1. rhombohedral BaTiO3, biaxial ε_∥ = +1.6%, (10-10) plane: PBE volume 13.8 Å³ per atom; vs observed: unstrained BaTiO3 (R3m): volume 12.83 Å³/atom (diffraction)
2. tetragonal GeSi5 (I-4m2, no. 119), at p = 1 GPa: TPSS volume 20.5 Å³ per atom
3. alpha-NaS (P-62m, no. 189): PBE+D3(BJ) volume 21.6 Å³ per atom; vs observed: NaS (R-3m): volume 26.23 Å³/atom (diffraction)
4. AgInBi2 (Immm), -1% biaxial strain in the (001) plane: PBE volume 28.5 Å³ per atom
5. trigonal PbSiC2 (P3m1, no. 156), biaxial ε_∥ = -2%, (0001) plane: PBEsol volume 13.5 Å³ per atom
6. beta-Ga2O3, [010] axis strained uniaxially by -1%: PET-OMat-S+D3(BJ) (machine-learned potential) volume 10.7 Å³ per atom; vs observed: unstrained Ga2O3 (C2/m): volume 10.44 Å³/atom (273 K, diffraction)
7. CdZn4S4Se (R3m), -1.2% uniaxial strain along [11-20]: PBEsol volume 20.8 Å³ per atom
8. cubic Laves phase SrIr2: PBEsol volume 18.6 Å³ per atom
9. Hf3Nb3C5 (Cm), -1% biaxial strain in the (100) plane: MACE-MPA-0 (machine-learned potential) volume 12.7 Å³ per atom
10. B20 MnSi, [110] axis strained uniaxially by -2.4%: MACE-MPA-0 (machine-learned potential) volume 11.6 Å³ per atom; vs observed: unstrained MnSi (P213): volume 11.82 Å³/atom (diffraction)
11. tetragonal NaCuCl2 (P4/mmm, no. 123): PET-OMat-S (machine-learned potential) volume 19.3 Å³ per atom
12. TlBiSe2 (R-3m): r2SCAN volume 30.1 Å³ per atom
13. tetragonal ordered BaZr0.5Ti0.5O3 (P4/mmm, no. 123), at p = 4 GPa: rigid-ion Morse (force field) volume 13.5 Å³ per atom
14. SbGa2AlN4 (P-42m): PBEsol volume 12.8 Å³ per atom
15. rhombohedral InGaO3 (R3c, no. 161), biaxial ε_∥ = -1.6%, (11-20) plane: PBEsol volume 10.9 Å³ per atom; vs observed: unstrained InGaO3 (P63/mmc): volume 11.42 Å³/atom (diffraction)
16. Al3V3N8 (P-6), +0.8% uniaxial strain along [1-100]: PBEsol volume 12.4 Å³ per atom
17. hexagonal CaHCl (P63/mmc, no. 194): RPBE volume 18.5 Å³ per atom; vs observed: CaHCl (P4/nmm): volume 16.96 Å³/atom (diffraction)
18. rhombohedral ZnSiN2 (R3m, no. 160): PBEsol volume 10.5 Å³ per atom
19. tetragonal Ga2AlN3 (I-4m2, no. 119): SevenNet-l3i5 (machine-learned potential) volume 11.4 Å³ per atom
20. SnCl2 (P-3m1): r²SCAN+rVV10 volume 29.6 Å³ per atom; vs observed: SnCl2 (Pnma): volume 26.49 Å³/atom (diffraction)
21. ZrGeSi2O8 (P2/m): PBEsol volume 9.5 Å³ per atom
22. In2PAs (I-42d): PBEsol volume 26.7 Å³ per atom
23. hexagonal HfTaWC (P-6m2, no. 187): MACE-MPA-0 (machine-learned potential) volume 15.1 Å³ per atom
24. cubic AlN (F-43m, no. 216): PET-OMat-S (machine-learned potential) volume 10.7 Å³ per atom; vs observed: AlN (P63mc): volume 10.43 Å³/atom (diffraction)